Simulation summary

- GdMgPtPb [F$\bar{4}$3m]: r2SCAN+rVV10 V/N 21.9 Å³/atom
- vanadium trichloride [R$\bar{3}$]: r2SCAN+rVV10 V/N 22.3 Å³/atom; vs observed: volume = 22.62 Å³/atom (diffraction)
- W$_4$Co$_{11}$Al$_5$ [I4/m]: r2SCAN V/N 12.3 Å³/atom
- V2CrSi [P42/mmc]: PBE incompressibility 212 GPa
- CsAgBr$_2$ [Cmcm]: HSE06, on r2SCAN+rVV10's cells dE_g/dP (HSE06) 19 meV per GPa, dE_g/d(ln V) (HSE06) -0.43 eV
- RbZn4SbAs2 [P4/nmm]: HSE06 calculated band gap E$_g$ 0.18 eV
- SmZn$_5$ [F$\bar{4}$3m]: PBE (remark: 4f moments left out) magnetic moment per atom 0.00 μ_B/atom
- Ca2ZrN2 [R-3m]: r2SCAN+rVV10 magnetic moment per atom 0.00 μ_B/atom
- ordered Na$_{0.5}$Li$_{0.5}$Cl [I4$_1$/amd]: r2SCAN0 calculated minimum vertical gap between the valence and conduction bands 8.19 eV, density 2.16 g/cm^3, ΔE vs. competing phases 21 meV per atom
- CaVO$_3$ [P2$_1$/c]: r2SCAN+U calculated minimum vertical gap between the valence and conduction bands 0.47 eV
- NiTc2O8 [P-3m1]: r2SCAN+U formation energy -1.55 eV atom⁻¹
- CaAg$_3$Fe$_4$O$_{12}$ [Im$\bar{3}$]: r2SCAN highest magnetic moment on any atom 3.13 Bohr magnetons, magnetisation μ$_{0M}$ 0.76 T, abs(P(E$_F$)) 12 %, ferromagnetic stabilization energy relative to the lowest competing magnetic order 38.6 meV per magnetic atom
- InSnTe [P-3m1]: r2SCAN+rVV10 V/N 35.9 Å³/atom
- SrNiRuB$_2$ [P4/nmm]: r2SCAN formation energy -0.27 eV atom⁻¹
- Rb4SbBr [P4/mmm]: r2SCAN+rVV10 V/N 49.4 Å³/atom
- Nd2O2Se [P-3m1]: r2SCAN (remark: 4f moments left out) magnetic moment per atom 0.00 μ_B/atom
- Rh$_2$MnGa [Fm$\bar{3}$m]: r2SCAN density 10.04 g/cm^3, total DOS at the Fermi energy 0.48 per eV per atom
- Cs3TlTeS [P-1]: HSE06 calculated band gap E$_g$ 2.25 eV
- MnCrSeS [Cm]: HSE06 calculated minimum vertical gap between the valence and conduction bands 1.94 eV
- BiMgS2Cl [Pnma]: r2SCAN+rVV10 calculated band gap E$_g$ 2.75 eV
- GdPd2Si [Pnma]: r2SCAN density 9.28 g/cm^3, ΔE vs. competing phases -17 meV per atom, atomization energy per atom 5.18 eV atom⁻¹, total DOS at the Fermi energy 0.40 per eV per atom
- RaTi2As2O [P4/mmm]: r2SCAN magnetic moment per atom 0.00 μ_B/atom
- FrCuF$_3$ [C2]: r2SCAN calculated minimum vertical gap between the valence and conduction bands 1.58 eV
- Sr$_2$CoSnO$_6$ [R$\bar{3}$]: r2SCAN+rVV10 V/N 11.8 Å³/atom
- Mn$_3$CrO$_6$ [Ia$\bar{3}$]: PBE0 calculated minimum vertical gap between the valence and conduction bands 3.67 eV, density 5.06 g/cm^3
- TiVBr$_2$Cl$_2$ [P2/m]: r2SCAN+U+rVV10 calculated band gap E$_g$ 2.09 eV
- vanadium(II) oxide [P6$_3$/mmc]: r2SCAN+U highest magnetic moment on any atom 2.11 Bohr magnetons, magnetisation μ$_{0M}$ 0.00 T, ferromagnetic stabilization energy relative to the lowest competing magnetic order -507.6 meV per magnetic atom
- KMnO2 [Pmmn]: r2SCAN+U+rVV10 highest magnetic moment on any atom 3.31 Bohr magnetons, magnetisation μ$_{0M}$ 0.00 T, ferromagnetic stabilization energy relative to the lowest competing magnetic order -56.6 meV per magnetic atom
- Fe$_6$NiZnC [I$\bar{4}$m2]: r2SCAN V/N 11.3 Å³/atom
- InSbO4 [P21/c]: PBE V/N 12.7 Å³/atom
- NaVWCl$_6$ [P$\bar{3}$1c]: r2SCAN+U+rVV10 highest magnetic moment on any atom 2.41 Bohr magnetons, magnetisation μ$_{0M}$ 0.00 T
- nickel(II) metaborate [C2/c]: r2SCAN V/N 7.6 Å³/atom